Calculated properties

With AM05, we obtain for phenakite-type BeLi2F4 an a of 13.428 Å and a cell length c of 8.979 Å. As measured, it has a = 13.19, c = 8.87 Å (H1_3 type). With GGA-PBEsol, we obtain for Cs2In2(Te4O10)(TeO3)2 [P-1] an a of 5.807 Å, a cell parameter along the b axis of 7.794 Å, a cell length c of 11.180 Å, a unit cell angle ∠(b, c) of 78.61 degrees, an interaxial angle β of 89.70 degrees and a unit cell angle ∠(a, b) of 70.84 degrees. With OFR2, we obtain for w-AlN an a of 3.112 Å and a cell length c of 4.994 Å. In experiments on AlN (P63mc), a = 3.11, c = 4.965 Å (cph). Calculations on Heusler AlHfNi2 with revPBE yield an a of 6.132 Å. Experimentally, AlHfNi2 (Fm-3m) has a = 6.08 Å. Calculations on PtS [P42/mmc, No. 131] with B3LYP yield an a of 3.572 Å and a cell length c of 6.143 Å. Measurements on it find a = 3.47, c = 6.1 Å (cooperite). With GGA-PBEsol, we obtain for CaZnOS [P63mc] an a of 3.726 Å and a cell length c of 11.251 Å. In experiments on it, a = 3.757 Å (hexagonal). Calculations on CdEuGeSe4 [Ama2, No. 40] with DFT-LDA yield an a of 10.423 Å, a cell parameter along the b axis of 10.233 Å and a cell length c of 6.562 Å. Measurements on it find a = 10.752, b = 10.627, c = 6.674 Å (293 K, X-ray diffraction, on the paper's own axes). Calculations on CrSb2 [Pnnm, No. 58] with rVV10 yield an a of 6.066 Å, a cell parameter along the b axis of 6.967 Å and a cell length c of 3.374 Å. Experimentally, CrSb2 (Pnnm) has a = 6.027, b = 6.874, c = 3.272 Å (diffraction, on the paper's own axes). With vdW-DF3-opt2, we obtain for C15 Co2Ta [Fd-3m, No. 227] an a of 6.676 Å. Experimentally, it has a = 6.761 Å (C15, 298 K). With r2SCANh, we obtain for RbH3Se2O6 [P212121, No. 19] an a of 5.932 Å, a cell parameter along the b axis of 6.267 Å and a cell length c of 17.802 Å. As measured, RbH3Se2O6 (P212121) has a = 5.899, b = 6.243, c = 17.909 Å (diffraction, on the paper's own axes). With vdW-DF3-opt2, we obtain for Cr7C3 [Pnma] an a of 4.474 Å, a cell parameter along the b axis of 6.874 Å and a cell length c of 12.001 Å. In experiments on it, a = 4.526, b = 7.01, c = 12.142 Å (diffraction, on the paper's own axes). With PBE0, we obtain for EuSe2 [I4/mcm, No. 140] an a of 6.406 Å and a cell length c of 7.894 Å. In the lab, it shows a = 6.396, c = 7.859 Å (tetragonal, single crystal, 273 K, single-crystal X-ray diffraction). Calculations on NaSc(SeO3)2 [Pnma] with SCAN yield an a of 12.721 Å, a cell parameter along the b axis of 5.488 Å and a cell length c of 8.122 Å. In the lab, it shows a = 12.807, b = 5.465, c = 8.141 Å (298 K, diffraction, on the paper's own axes). Calculations on β-Ge3N4 [P63/m, No. 176] with optB86b-vdW yield an a of 8.088 Å and a cell length c of 3.098 Å. In the lab, Ge3N4 (P63/m) shows a = 8.038, c = 3.074 Å (β). With DFT-LDA, we obtain for CeCoIn5 [P4/mmm] an a of 4.506 Å and a cell length c of 7.342 Å. In experiments on it, a = 4.62, c = 7.56 Å (powder X-ray diffraction). Calculations on pyrite-type RuS2 with RPBE yield an a of 5.683 Å. Measurements on it find a = 5.57 Å (laurite, artificial crystals, X-ray diffraction). Calculations on half-Heusler SnPtMn with optB86b-vdW yield an a of 6.168 Å. Experimentally, it has a = 6.264 Å (diffraction). Calculations on hcp Tc [P63/mmc, No. 194] with GGA-PBE yield an a of 2.752 Å and a cell length c of 4.402 Å. Experimentally, it has a = 2.738, c = 4.394 Å (hcp, A3, 293 K). With r2SCAN+rVV10, we obtain for kesterite Cu2ZnGeS4 [I-4] an a of 5.285 Å and a cell length c of 10.486 Å. When it is measured, a = 5.342, c = 10.51 Å (X-ray diffraction). Calculations on C15 Ir2La with GGA-PBEsol yield an a of 7.638 Å. In experiments on it, a = 7.686 Å (C15 Cu2Mg type). Calculations on Ba4Ga4SnSe12 [P-421c] with HSEsol yield an a of 13.617 Å and a cell length c of 6.443 Å. In the lab, it shows a = 13.607, c = 6.51 Å (tetragonal). With GGA-PBE, we obtain for B2 ScAl [Pm-3m] an a of 3.379 Å. Measurements on it find a = 3.45 Å (CsCl type, 298 K). With SCAN, we obtain for BiCuOSe [P4/nmm] an a of 3.907 Å and a cell length c of 9.036 Å. As measured, it has a = 3.928, c = 8.931 Å (tetragonal layered, LaFeAsO-type, 298 K, powder XRD). Calculations on monoclinic W2LuKO8 with PBE0 yield an a of 10.705 Å, a cell parameter along the b axis of 10.285 Å, a cell length c of 7.499 Å and an interaxial angle β of 131.06 degrees. As measured, W2LuKO8 (C2/c) has a = 10.576, b = 10.214, c = 7.487 Å (single crystal, single-crystal X-ray diffraction, on the paper's own axes). With GGA-PBE, we obtain for CdCl2-type CoCl2 [R-3m] an a of 3.551 Å and a cell length c of 20.013 Å. As measured, it has a = 3.54 Å (CdCl2 type). With BEEF-vdW, we obtain for 1T-TiTe2 an a of 3.801 Å and a cell length c of 6.835 Å. Experiment gives TiTe2 (P-3m1) a = 3.782 Å (CdI2 type, X-ray diffraction). Calculations on FeB-type LaSi with revPBE+D3 yield an a of 8.345 Å, a cell parameter along the b axis of 3.919 Å and a cell length c of 5.956 Å. Experiment gives LaSi (Pnma) a = 8.38, b = 3.99, c = 6.02 Å (diffraction, on the paper's own axes). Calculations on cubic Laves phase Rh2Ho with BEEF-vdW yield an a of 7.553 Å. Experiment gives it a = 7.426 Å (C15 Cu2Mg type). With r²SCAN, we obtain for InTbO3 [P63cm, No. 185] an a of 6.312 Å and a cell length c of 12.279 Å. In experiments on it, a = 6.309, c = 12.307 Å (273 K, diffraction). With r2SCANh, we obtain for NbCuK2S4 [Fddd, No. 70] an a of 5.554 Å, a cell parameter along the b axis of 13.196 Å and a cell length c of 23.191 Å. Experiment gives NbCuK2S4 (Fddd) a = 5.585, b = 13.132, c = 23.126 Å (diffraction, on the paper's own axes). With SCAN, we obtain for γ-InSe an a of 4.034 Å and a cell length c of 25.751 Å. When InSe (R3m) is measured, a = 4.001 Å (γ, single crystal). With vdW-DF3-opt2, we obtain for KI [Fm-3m, No. 225] an a of 6.985 Å. As measured, it has a = 7.065 Å (single crystal).